r²SCAN run on Hf3Zr2N4 (C2/m) finished: volume = 13.1 Å³/atom
r²SCAN run on SrLaAuSi3 (Fmmm) finished: volume = 23.0 Å³/atom
r²SCAN run on Zr2VFe3 (P6_3/mmc) finished: volume = 15.4 Å³/atom
r2SCAN+rVV10 run on BaThS3 (Pnma) finished: volume = 27.1 Å³/atom
r²SCAN run on LiMg4V3O12 (I-42d) finished: volume = 11.1 Å³/atom [expt.: volume = 11.17 Å³/atom (diffraction)]
r²SCAN run on Y4CoGa12 (Im-3m) finished: volume = 18.2 Å³/atom
r2SCAN+rVV10 run on Rb3LaTm2S6 (C2/m) finished: volume = 27.5 Å³/atom
r²SCAN run on La4Au3O4Cl (Amm2) finished: volume = 20.6 Å³/atom
r²SCAN run on Ca6Mg7 (R-3m) finished: volume = 31.0 Å³/atom
r²SCAN run on VMnGa5 (Cmmm) finished: volume = 15.0 Å³/atom
r²SCAN run on HfTi4Rh (C2/m) finished: volume = 17.1 Å³/atom
r2SCAN+rVV10 run on RbPaS2 (R-3m) finished: volume = 27.1 Å³/atom
r²SCAN run on YFe4B (P6/mmm) finished: volume = 13.1 Å³/atom
r²SCAN run on Fe3Rh2Ir6 (P-1) finished: volume = 13.7 Å³/atom
r²SCAN run on Cm(OH)2Cl (P21/m) finished: volume = 12.5 Å³/atom
r²SCAN run on AgCr5S8 (P2_1/m) finished: volume = 18.2 Å³/atom
r2SCAN+rVV10 run on Na4HgBr4 (I4/m) finished: volume = 30.0 Å³/atom
r²SCAN run on TlOF (Pnma) finished: volume = 13.4 Å³/atom
r²SCAN run on PuPtIn (P-62m) finished: volume = 22.4 Å³/atom
r2SCAN+rVV10 run on Ac(OH)2I (P2_1/m) finished: volume = 16.7 Å³/atom
r²SCAN run on Ca3Pd2Ga4 (C2/m) finished: volume = 21.5 Å³/atom
r2SCAN+U run on Ce2AtBr5 (Pm) finished: volume = 35.2 Å³/atom
r2SCAN+U+rVV10 run on Ba2VBr6 (P2_1/c) finished: volume = 31.6 Å³/atom
r²SCAN run on Ti2Ni9In (P4/mmm) finished: volume = 11.8 Å³/atom
r²SCAN run on SrRh2Zn3 (P6/mmm) finished: volume = 17.8 Å³/atom
r²SCAN run on InAl2F9 (P321) finished: volume = 12.2 Å³/atom
r²SCAN run on Mg7Si8O22F2 (Pnnm) finished: volume = 11.3 Å³/atom
r²SCAN run on SrPt(SO4)2 (C2/m) finished: volume = 14.5 Å³/atom
r2SCAN+rVV10 run on NaSrPu2Te4 (P2/m) finished: volume = 33.9 Å³/atom
r²SCAN run on Ti6SnBi2 (P-62m) finished: volume = 19.8 Å³/atom
r²SCAN run on CrCo2Ir (Cmcm) finished: volume = 12.2 Å³/atom
r²SCAN run on Cs(NO3)2 (C2/c) finished: volume = 16.9 Å³/atom